Computed values

Meep, on r²SCAN gives cubic Mg₂B (Fm-3m) an image contrast of the mask's dense lines of 92.8 % and a mask ΔBF between two pitches of 13.9 nm.
r²SCAN gives tetragonal Fe₂Co₄GaSi (P4/mmm) a formation energy of -0.35 eV per atom.
r²SCAN predicts that hexagonal BaCa₂Y₆O₁₂ (P-6) has a lattice thermal conductivity along the most conductive direction at 300 K (BTE, r2SCAN) of 5.52 W m⁻¹ K⁻¹.
r²SCAN predicts that Ti2NbSb (P4/mmm) has a density of 7.11 g/cm³, an E_compound − E_competing phases of 22 meV/atom, a cohesive energy (E_coh) of 4.98 eV per atom and a DOS at the Fermi level of 0.70 per eV per atom.
r²SCAN predicts that Co2Al3 (P-3m1) has a shear modulus of elasticity of 89 GPa and an E-modulus of 217 GPa.
AMSET without the carriers' screening of phonons (r²SCAN's bands fitted to HSE06's, with spin-orbit coupling) gives monoclinic CsIn₅S₈ (C2/m) a polar optical phonon (POP) fraction of intrinsic electron scattering at 900 K of 97 %, an AMSET peak σS² along the most favourable axis divided by σS² along the least favourable axis at equal n-type doping and 900 K of 3.4, a peak n-type thermoelectric power factor S²σ at 900 K along the most favorable axis, from AMSET of 6.5 μW/(cm K²), an electrical conductivity at an electron concentration of 10¹⁹ cm⁻³ and 900 K (AMSET) of 16 S/cm and an electron mobility at n = 10¹⁹ cm⁻³ and 900 K (AMSET) of 10 cm2/V·s.
HSE predicts that cubic BaSnO3 (Pm-3m) has a cell volume per atom of 14.0 Å³/atom. Experiment gives it a volume of 13.87 Å³/atom (diffraction).
AMSET without the carriers' screening of phonons (r²SCAN's bands fitted to HSE06's, with spin-orbit coupling) gives tetragonal Cu₂MgGeTe₄ (I-42m) (temperature: 900, bands: hse06, carriers: holes, doping: 19) a Seebeck coefficient calculated with AMSET at 900 K and a hole concentration of 10¹⁹ cm⁻³ of 401 uV/K, a peak thermoelectric power factor (PF) for holes calculated with AMSET at 900 K of 41.2 μW/(cm K²), a (S²σ)_max for hole doping along the highest-PF axis (AMSET, T = 900 K) of 41.9 μW/(cm K²), an AMSET peak σS² along the most favorable axis divided by σS² along the least favorable axis at equal p-type doping and 900 K of 1.1 and a figure of merit zT at 900 K and optimal hole doping, using an assumed value of κl of 1.73.
GGA-PBEsol predicts that a (0001)-oriented Ti₂CdC MAX phase surface has a surface energy of 1.58 J/m^2.
r²SCAN gives rhombohedral Li₂Sr₂Mg₁₅ (R-3m) a B0 of 31 GPa.
r²SCAN+U gives tetragonal Cs₂NiO₂ (I4/mmm) a cell volume per atom of 26.3 Å³/atom.
r²SCAN+rVV10 gives a (110)-oriented tetragonal Ag₂BeSnS₄ surface (I-42m) a valence band maximum below the vacuum level of 5.97 eV.